First-principles data

crystal  space group  case  theory  remark  result  measured
ZrAg₃NaS₄  P4̄3m, cubic  -  PBEsol  -  hole mass (harmonic mean over directions) 0.714 m_e; shear modulus (Hill average) 14.57 GPa; Young's modulus (Hill average) 38.93 GPa; elastic constant C11 72.22 GPa; elastic constant C12 23.34 GPa  -
Pb₂CsFrF₆  Fm3̄m, cubic  -2.4% equibiaxial strain in (111)  B3LYP  without LO-TO splitting  top optical phonon 416 cm-1  -
MgCd2Zn5Te8  P3m1  -  HSE06  -  computed band gap 1.9 eV  -
In₂GaLa₃  P4/mmm, tetragonal  -  HSE06  -  computed band gap 0.0 eV  -
Sr₂Sb₂O₂S₃  C2/m, monoclinic  -  HSE06  -  computed band gap 1.6 eV  Sr2Sb2O2S3 (P21/c): band gap 2.44 eV (powder, diffuse reflectance)
CdHg2ZnTe4  P-4m2  +2% biaxial strain in the (110) plane, other dimensions held  HSE06  -  mean distance to the nearest neighbour 2.818 Å; shortest distance from Zn to its first shell of neighbours 2.734 Å; longest distance from Zn to its first shell of neighbours 2.734 Å  -
ZnCo₂HfGe₂  P3̄m1, trigonal  -  TPSS  -  density of states within about 0.2 eV of the Fermi level 0.728 states/eV per atom  -
Ca2Rh3As  R-3m  -  PET-OMAD-S (machine-learned potential)  -  elastic constant C44 35.03 GPa; Poisson's ratio (Hill average) 0.322; longitudinal speed of sound in a polycrystal 5.018 km/s; transverse speed of sound in a polycrystal 2.570 km/s; elastic Debye temperature 332.4 K  -
La₂Se₂Po  C2/m, monoclinic  -  PBEsol  -  static permittivity 17  -
pyrite-type GeN₂  Pa3̄, cubic  -  r2SCAN-L  -  computed smallest direct gap 3.002 eV  -
Ti₃Te₂  I4/mmm, tetragonal  -  optPBE-vdW  -  elastic constant C33 40.69 GPa; elastic constant C44 12.74 GPa; Poisson's ratio (Hill average) 0.236  -
HgAgPO₄  Pc, monoclinic  -  PBEsol  -  volume 15 Å³/atom  -
BSi₂P  I4̄2d, tetragonal  -  r2SCAN  doubtful  mean electron mass 0.30 m_e  -
PdNi₂Ge  P4/mmm, tetragonal  -  r2SCAN+rVV10  -  energy of formation -0.2 eV/atom  -
Al4N3P  Cm  +2.25% shear strain between [010] and [100]  r2SCAN  -  energy relative to the unstrained cell 1.822 meV/atom; shear stress 2.059 GPa  -
GaCoSr  P4/nmm, tetragonal  -  MACE-MPA-0 (machine-learned potential)  -  lowest optical phonon at the zone centre (negative if imaginary) 72.58 cm⁻¹  -
Be₄Se₃O  P4̄3m, cubic  -  PBEsol  -  elastic constant C44 82.46 GPa; Poisson's ratio (Hill average) 0.224; longitudinal speed of sound in a polycrystal 6.560 km/s; transverse speed of sound in a polycrystal 3.912 km/s; elastic Debye temperature 536.4 K  -
W₂Ca₃N₆  I4/mmm, tetragonal  -3.6% equibiaxial strain in (001)  PET-MAD-S 1.6 (machine-learned potential)  -  energy relative to the unstrained cell 38.46 meV/atom; mean in-plane stress, positive in tension -12.44 GPa  -
PbLi₂GeTeS₂Se  Cm, monoclinic  -  HSE06  -  highest zone-centre vibration of the computed cell 392.9 cm⁻¹  -
ordered NbW₀.₅Mo₀.₅  Fm3̄m, cubic  -  optB86b-vdW  -  lowest optical phonon at the zone centre (negative if imaginary) 177.6 cm⁻¹  -
Sr2GaO4  I4/mmm  -  v2-sregTM  doubtful: the average over energy may be far from the value at the Fermi level itself, and can even change the other way  density of states within about 0.2 eV of the Fermi level 1.349 states/eV per atom  -
gamma-trigermanium tetranitride  -  ε = +2% along [001], all other strain components zero  PBEsol  -  uniaxial stress, positive in tension 7.130 GPa  -
Pt₅Ta  Cmmm, orthorhombic  -  r2SCAN  -  density 20.59 g/cm³; mean distance to the nearest neighbour 2.738 Å; lattice constant a 3.931 Å; lattice constant b 11.84 Å; lattice constant c 4.009 Å; mean distance from the Pt site to its 12 nearest neighbours 2.808 Å  -
CsHO  Cmc21  -  AFQMC  -  cohesive energy 3.407 eV/atom  -
ordered Rb₂S₀.₅Se₀.₅  P4/mmm, tetragonal  -1% equibiaxial strain in (001)  GAM  -  volume 42 Å³/atom  -
Be₂SrPAs  I4mm, tetragonal  -  PBEsol  -  mean electron mass 0.60 m_e  -
LiInO2  R-3m  -  MACE-MPA-0 (machine-learned potential)  -  volume 11 Å³/atom  -
Zn2SnSiAs4  I-42m  at 0.5 GPa  HSE06  -  computed band gap 0.8 eV  -
BiInO3  R3c  -  DD-RSH-CAM  -  computed band gap 5.0 eV  -
MgNiCuSn  F-43m  -  r2SCAN  without LO-TO splitting  top optical phonon 267 cm-1  -
PdTe  Cmcm  -  r2SCAN+SOC  -  volume 23 Å³/atom  PdTe (P63/mmc): volume 21.17 Å³/atom (diffraction)
ordered Ga₀.₅Al₁.₅NP  Pm, monoclinic  uniaxial [001] strain of +4.5%  r2SCAN  -  volume 15 Å³/atom  -